Simulation summary

Hg5S2SeTe2 (I-4m2)
functional: Stillinger-Weber (force field)
remark: without LO-TO splitting
highest Γ-point phonon frequency: 333 cm-1

Ta5Fe (P4/mmm), +2.4% biaxial strain in the (100) plane, other dimensions held
functional: PBEsol
remark: without LO-TO splitting
highest Γ-point phonon frequency: 210 cm-1

Hg2ZnSe3 (P3m1)
functional: CHGNet 0.3.0 (machine-learned potential)
remark: without LO-TO splitting
highest Γ-point phonon frequency: 164 cm-1

chalcopyrite silver gallium sulfide, (001) in-plane biaxial strain of -4.5%
functional: r2SCAN
remark: without LO-TO splitting
highest Γ-point phonon frequency: 371 cm-1
lab value: unstrained AgGaS2 (I-42d): highest zone-centre phonon 368.3 cm⁻¹ (E(TO) mode)